Simulation summary

Ca₄AsBiO (I4mm, #107) by vdW-DF -> electron band mass 0.26 mₑ
Cr₂MnS₄ (P1̄, #2) by PBEsol+SOC -> largest local spin magnetic moment μ_spin 3.738 μ_B, highest atom-resolved orbital moment m_L in absolute value 0.021 μ_B [experimental value: Cr2MnS4 (Fd-3m): ordered moment = 4.7 μB (for Mn, at 4.2 K, by neutron diffraction)]
NbTl₂FrSe₃S (Cm, #8) by PET-MAD-S 1.6 (machine-learned potential) -> G_Hill 5.97 GPa, isotropic Young's modulus in the Voigt–Reuss–Hill (VRH) scheme 16.19 GPa, maximum zone-centre phonon frequency ω_max of the modelled cell 425.5 cm-1, ΔE_mix vs. I4̄2m FrTl₂NbS₄ and I4̄2m FrTl₂NbSe₄ -7.959 meV per atom, Hill-averaged Poisson ratio 0.357, polycrystalline longitudinal sound velocity 2.119 km s⁻¹
WSrMg₂O₆ (C2/m, #12) by PBEsol -> incompressibility 126 GPa